DFT results

According to DFT-PBE, CuPt-ordered GaAs0.5Sb0.5 has a lattice parameter along the a axis of 4.236 Å, a c-axis length of 20.76 Å, a density ρ of 5.191 g/cc, a mean NN distance of 2.543 Å and an avg. distance from Ga to its 4 NNs of 2.595 Å.
At the r2SCAN+rVV10 level, NbWSSe3 (Pmm2) shows a lattice parameter along the a axis of 3.357 Å, a b of 12.80 Å, a c-axis length of 5.809 Å, a density ρ of 7.262 g/cc, a mean NN distance of 2.501 Å and an avg. distance from W to its 6 NNs of 2.521 Å.
According to DFT-PBEsol, Al2CoPt (P2_1) has a lattice parameter along the a axis of 4.713 Å, a b of 4.749 Å, a c-axis length of 4.724 Å, a density ρ of 9.675 g/cc, a mean NN distance of 2.431 Å and a β (conventional cell) of 90.51 deg.
According to rev-vdW-DF2, a sheet of GeSb2Te4 (2L, θ = 180°, Te atop Sb) has a lattice parameter along the a axis of 4.244 Å, a mean NN distance of 2.984 Å, a distance between the outermost atomic planes of 25.18 Å and a vertical separation of the two layer centers of 14.07 Å.
According to rev-vdW-DF2, a sheet of PbSb2Te4 has a lattice parameter along the a axis of 4.360 Å, a mean NN distance of 3.097 Å and a distance between the outermost atomic planes of 11.27 Å.
At the DFT-PBEsol level, ordered Na0.5Li0.5Te (P3m1) shows a lattice parameter along the a axis of 4.757 Å, a c-axis length of 11.40 Å, a density ρ of 4.238 g/cc, a mean NN distance of 2.953 Å and an avg. distance from Te to its 7 NNs of 3.060 Å.
According to PBE+D3(BJ), a sheet of SeTeW (parallel bilayer, Te-on-Se stacking) has a lattice parameter along the a axis of 3.386 Å, a mean NN distance of 2.603 Å, a distance between the outermost atomic planes of 10.82 Å and a vertical separation of the two layer centers of 7.301 Å.
At the PBE+D3(BJ) level, a sheet of BeCSSi (two monolayers in the same orientation, sulfur above sulfur) shows a lattice parameter along the a axis of 3.207 Å, a mean NN distance of 1.890 Å, a distance between the outermost atomic planes of 9.204 Å and a vertical separation of the two layer centers of 6.059 Å.
At the DFT-PBE level, MgAgAs-type GePtTi shows a lattice parameter along the a axis of 5.987 Å, a density ρ of 9.766 g/cc, a mean NN distance of 2.593 Å and an avg. distance from Ge to its 4 NNs of 2.593 Å. In the lab, it shows a = 5.935 Å (powder, diffraction).
According to DFT (LDA), AgGaO2 (P3m1) has a lattice parameter along the a axis of 3.096 Å, a c-axis length of 6.116 Å, a density ρ of 6.857 g/cc, a mean NN distance of 1.917 Å and an avg. distance from Ag to its 4 NNs of 2.256 Å.
At the DFT-PBE level, ordered Ga0.5Al0.5As (R3m) shows a lattice parameter along the a axis of 4.060 Å, a c-axis length of 39.75 Å, a density ρ of 4.329 g/cc, a mean NN distance of 2.483 Å and an avg. distance from As to its 4 NNs of 2.486 Å.
According to PBE+D3(BJ), a sheet of GaSeTeTl (2L, θ = 180°, Te atop Ga) has a lattice parameter along the a axis of 4.066 Å, a mean NN distance of 2.656 Å, a distance between the outermost atomic planes of 13.68 Å and a vertical separation of the two layer centers of 8.371 Å.